First-principles data

r2SCAN predicts that Sc2Os (I4/mmm) has a modulus of elasticity in shear of 45 GPa and a Young's modulus of 115 GPa.

r2SCAN gives Li2TbYTe4 (P2/m) a high-frequency dielectric constant ε∞ (r2SCAN) of 7.97.

r2SCAN predicts that CaPr5C2Br9 (Cm) (remark: 4f moments left out) has a net magnetization of 0.00 μB/atom.

r2SCAN gives Sc4GeP2Se (P4/mmm) a mass density of 4.15 g/cm3, a decomposition energy ΔEd (compound minus competing phases) of 55 meV per atom, a cohesive energy of 5.20 eV per atom and a density of states at the Fermi energy of 0.18 per eV per atom.

r2SCAN predicts that the (111) face of Li2BeSiC2 (I-42d) (remark: may be polar) has a γ_surf of 1.56 J m⁻².

r2SCAN predicts that the (13-3) face of CsTi3O6 (Cm) has a γ_surf of 0.54 J m⁻².

In experiments on Bi2Te3 (R-3m), the smallest direct gap is 0.18 eV. In experiments on Bi2Te3 (rhombohedral, R-3m), the band gap is 0.14 eV. HSE06 predicts that Bi2Te3 (C2/m) has a calculated smallest valence-to-conduction band separation at the same k-point of 0.68 eV and a calculated Eg^SOC of 0.16 eV.

r2SCAN gives MnFeCo2 (Fm-3m) an average volume per atom of 11.5 A^3/atom.

a hybrid's calculation of manganese's light (HSE06 ΔSCF on r²SCAN+U's structure, scaled to measurement) predicts that Ca3Mg5F16 (P2/c) has an emission energy Eem of Mn²⁺ of 2.31 eV.

r2SCAN predicts that CeTh7O16 (Fm-3m) has an enthalpy of formation of -4.13 eV per atom.

r²SCAN+rVV10 predicts that Cs2LiCuTeSe (P4/nmm) has a mass density of 5.07 g/cm3, a decomposition energy ΔEd (compound minus competing phases) of 66 meV per atom and a cohesive energy of 3.08 eV per atom.

r²SCAN+rVV10 gives the (211) face of Re3Si4Te3 (Im-3m) a γ_surf of 1.19 J m⁻².

r2SCAN predicts that GdPSe (Pnma) has a largest atom-resolved magnetic moment of 7.01 Bohr magnetons, a saturation magnetization of 0.00 T, an absolute spin polarisation at the Fermi level of 0.00 % and a ferromagnetic stabilization energy relative to the lowest competing magnetic order of -5 meV per magnetic atom.

r2SCAN predicts that the (121) face of V5GaC2 (Immm) has a γ_surf of 2.67 J m⁻².

r2SCAN predicts that Ta4Co8Ga3Al (P4/mmm) has a mass density of 11.49 g/cm3, a decomposition energy ΔEd (compound minus competing phases) of 0 meV per atom, a cohesive energy of 5.51 eV per atom and a density of states at the Fermi energy of 0.19 per eV per atom.

r2SCAN predicts that Mg3V9O16 (P-4m2) (remark: the magnetic order is undecided) has a largest atom-resolved magnetic moment of 1.64 Bohr magnetons, a saturation magnetization of 0.04 T and a ferromagnetic stabilization energy relative to the lowest competing magnetic order of -41 meV per magnetic atom.

r2SCAN gives HfRu8Si7 (P4/mmm) a mass density of 9.52 g/cm3, a decomposition energy ΔEd (compound minus competing phases) of 20 meV per atom, a cohesive energy of 6.27 eV per atom and a density of states at the Fermi energy of 0.11 per eV per atom.

r2SCAN gives Fe4Pt5 (I4/mmm) an average volume per atom of 14.2 A^3/atom.

PBEsol predicts that iron monosilicide (Pm-3m) (elements: metals) has an E_form of the lowest-energy stoichiometric antisite pair of 3.70 eV.

LDA gives Pd2PtAl6 (P-3m1) (compare: elements) a V_LDA of 16.62 A^3/atom and an E_f (LDA) of -0.740 eV per atom.

r2SCAN gives Mg3Be4Te7 (P21) a mass density of 4.40 g/cm3, a decomposition energy ΔEd (compound minus competing phases) of 38 meV per atom and a cohesive energy of 3.27 eV per atom.

r2SCAN gives a neutral vacant N site in Mn8AlSi7N16 (P-4) a net moment change per monovacancy (ΔM_vac) of 0.14 Bohr magnetons.

r2SCAN predicts that Ta2Co3Be (P63/mmc) has a bulk modulus K of 200 GPa.

As measured, Na2Ti6O13 (C2/m) has a band gap of 3.5 eV (powder). HSE06 gives Na2Ti6O13 (C2/m) a calculated band gap of 4.70 eV.

In experiments on SiC (α, P63mc), the hole mass is 1 m_e (weighted average). r²SCAN, averaged at 300 K, over all directions predicts that silicon carbide (P42/mnm) has a mean hole effective mass mh* of 0.62 mₑ.

r2SCAN predicts that BaZn(CN2)2 (I-42d) has a mass density of 3.86 g/cm3, a decomposition energy ΔEd (compound minus competing phases) of -36 meV per atom and a cohesive energy of 5.32 eV per atom.

r2SCAN predicts that the (001) face of Ni5As3 (C2/c) (spin polarization neglected) has a γ_surf of 0.80 J m⁻².

r2SCAN gives a neutral vacant O site in Nb24O25 (Pm-3m) (O-rich conditions) a defect formation energy of 2.90 eV.

r2SCAN predicts that NaLi4Ti10B24 (P6/mmm) has an enthalpy of formation of -0.90 eV per atom.

r2SCAN gives Sc2Hf2ZrN5 (I4/mmm) a mass density of 8.73 g/cm3, a decomposition energy ΔEd (compound minus competing phases) of 28 meV per atom, a cohesive energy of 7.10 eV per atom and a density of states at the Fermi energy of 0.23 per eV per atom.

r²SCAN+rVV10 predicts that SrPb2Bi (Cmcm) has an average volume per atom of 32.8 A^3/atom.

the study of a defect in HSE06 (with r²SCAN+rVV10's lattice and size correction) gives a vacant S site in palladium phosphide sulfide (Pbcn) an acceptor transition level of the defect above the valence band maximum (HSE06) of 1.53 eV and a HSE06-calculated depth of the deepest sulfur vacancy defect level, measured from the nearer of the VBM and CBM of 0.33 eV.